PBEsol gives Ba2Sr3Pd (Immm) (-0.8% biaxial strain in the (001) plane) a volume of 46.8 Å³ per atom. LDA gives H3OBr (R3m) (remark: doubtful: it relaxed to a cell whose proportions differ from the given one's by over 8%) a volume of 11.8 Å³ per atom. rVV10 gives TiPtSSe₃ (Pm) (+0.75% (100) biaxial strain) a volume of 21.8 Å³ per atom. HSE06 gives Sc₂FeCuCo₄C₂ (I4/mmm) (under an applied pressure of 2 GPa) a volume of 10.8 Å³ per atom. r2SCAN gives MgVO3 (Cmcm) (+0.8% biaxial strain in the (100) plane) a volume of 14.0 Å³ per atom. Measurements on unstrained MgVO3 (Cmmm) find a volume of 13.88 Å³/atom (diffraction). r2SCAN+SOC predicts that ordered Cd₀.₄Hg₀.₄Zn₀.₂Te (Cm) has a volume of 33.7 Å³ per atom. GFN1-xTB (tight binding) gives In4PN3 (Cm) a volume of 19.7 Å³ per atom. MACE-MPA-0 (machine-learned potential) predicts that NiAs-type RhBi (P63/mmc) has a volume of 21.4 Å³ per atom. Experimentally, RhBi (P63/mmc) has a volume of 20.55 Å³/atom (diffraction).